DFT results

## ordered MoGe0.5Si1.5 (Amm2)
HSE06 hybrid DFT results
calculated band gap: 0.00 eV

## Nb2N2SO (P-1)
HSE06 hybrid DFT results
calculated band gap: 1.06 eV

## NbFeP (F-43m), on the lattice of NbFeAs
DD-RSH-CAM results
calculated band gap: 1.16 eV

## tetragonal scheelite lutetium orthoniobate, +0.5% (001) biaxial strain
DFT (PBEsol) results
calculated band gap: 3.70 eV

## LaYC4 (Cmmm)
HSE06 hybrid DFT results
calculated band gap: 0.00 eV

## SbSe2 (C2/m)
B3LYP+SOC results
calculated band gap: 1.50 eV

## MgHfPd2 (P4/mmm)
r2SCAN meta-GGA results
calculated band gap: 0.00 eV

## ordered Ba0.8Sr0.2O (I4/m)
TPSS results
calculated band gap: 2.23 eV

## Y2ZnNiB2N2 (P-4m2)
HSE06 hybrid DFT results
calculated band gap: 0.00 eV

## KSbTe2 (R3m)
AK13 results
calculated band gap: 1.31 eV

## cesium sodium iron chloride double perovskite, shear strain of +1.5% between the [001] and [110] directions
HSE06 hybrid DFT results
calculated band gap: 3.11 eV
expt.: unstrained Cs2NaFeCl6 (Fm-3m): band gap 2.07 eV

## Ba3NiO4 (R-3c), [11-20] axis strained uniaxially by -1.2%
HSEsol results
calculated band gap: 3.37 eV

## Pd4Al3 (Immm)
r2SCAN+D3(BJ) results
calculated band gap: 0.00 eV

## TiCoAg (I4mm)
HSE12s results
remark: doubtful
calculated band gap: 0.62 eV

## AcF2I (P-3m1), -2.4% uniaxial strain along [1-100], other dimensions held
TM results
calculated band gap: 4.32 eV

## ZnInGaSe4 (I-4)
DD-RSH-CAM results
calculated band gap: 2.27 eV

## SiGe13 (I-4m2)
GFN1-xTB (tight binding) results
calculated band gap: 0.00 eV

## Sn4PbSe5 (I4/m), at 8 GPa
SOGGA results
calculated band gap: 0.00 eV

## RbAgH2I4 (I222)
r2SCAN meta-GGA results
calculated band gap: 3.45 eV

## PtRh2 (P-3m1)
DFT-LDA results
calculated band gap: 0.00 eV

## FrNa2AsO4 (I-42m)
TASK results
calculated band gap: 5.63 eV

## burnt lime (P42/mnm)
SCAN results
calculated band gap: 3.40 eV
expt.: CaO (Fm-3m): band gap 6.9 eV (direct, optical)

## heazlewoodite-type nickel subselenide
r2SCAN meta-GGA results
calculated band gap: 0.00 eV

## TaNbCo3Cu (R3m)
SG4 results
calculated band gap: 0.00 eV

## ordered RbCl0.25Br0.75 (Pm-3m), [110] axis strained uniaxially by -2.4%
DD-RSH-CAM results
calculated band gap: 7.86 eV

## Y3PdZn3Si2 (P-62m)
HSE06 hybrid DFT results
calculated band gap: 0.00 eV

## GaAl2As2Sb (Imm2), +1.2% biaxial strain in the (010) plane
HSE06 hybrid DFT results
calculated band gap: 1.77 eV

## SbGaO3 (Pcca)
DFT (PBEsol) results
calculated band gap: 1.43 eV

## TiHfCAs (P-6m2)
HSE06 hybrid DFT results
calculated band gap: 0.00 eV

## Sn6Se5Te (C2/m)
r2SCAN meta-GGA results
calculated band gap: 0.00 eV

## Nb2VS3 (R32)
HSE06 hybrid DFT results
calculated band gap: 0.00 eV

## chalcopyrite silver thioaluminate, -1.2% (110) biaxial strain
HSE06 hybrid DFT results
calculated band gap: 3.21 eV
expt.: unstrained AgAlS2 (I-42d): band gap 3.13 eV (single crystal, room-temperature gap)